GGA-PBEsol run on orthorhombic nickel germanide finished: resistivity at 300 K of a square wire 8 nm wide = 19.9 μΩ cm
r2SCAN meta-GGA run on AlBeCu6(331) slab [Fm-3m] finished: surface energy = 1.8 J/m2
GGA-PBEsol run on Ag3CdPd4(112) slab [I4/mmm] finished: work function = 4.7 eV
r2SCAN meta-GGA run on AgBa4Ca2Hf8NdO24 [Pmm2] finished: bulk modulus = 169 GPa
Boltzmann equation in r2SCAN run on Fe2Ga3N5 [Imm2], temperature: 300 finished: mean width of the phonons, as a share of their frequency, at 300 K by the Boltzmann equation in r2SCAN = 0.31 %, share of the lattice thermal conductivity that is tunnelling between modes at 300 K by the Boltzmann equation in r2SCAN = 0.46 %
r2SCAN+rVV10 run on GaIn4N5 [Pna21] finished: computed least direct gap = 0.37 eV; vs experiment: Ga0.2In0.8N (alloy, P63mc): band gap 0.98 eV (film, 10 K, photoluminescence)
r2SCAN+rVV10 run on OF (oxygen monofluoride) [C2], (20-1) surface plane finished: surface energy = 0.1 J/m2
r2SCAN meta-GGA run on MoSc2Tc3 [P63/mmc] finished: density = 7.76 g/cm³, energy above competing phases = -7 meV/atom, cohesive energy = 5.67 eV/atom, states at Fermi level = 0.71 per eV per atom
HSE06 hybrid DFT run on HgBr2 (mercuric bromide) [I4/mmm] finished: computed least direct gap = 3.74 eV; vs experiment: HgBr2 (Cmc21): band gap 3.5 eV (end member of Hg(Br,I)2 series)
r2SCANh run on Ti10SiO22 [C2] (remark: without LO-TO splitting) finished: highest zone-center phonon frequency = 1007 cm-1
r2SCAN meta-GGA run on AlSbO4 (aluminum antimonate) [I41md] finished: shear modulus = 131 GPa, Young's modulus = 329 GPa
r2SCAN+rVV10 run on Sb2Te(10-14) slab [P-3m1] finished: surface energy = 0.4 J/m2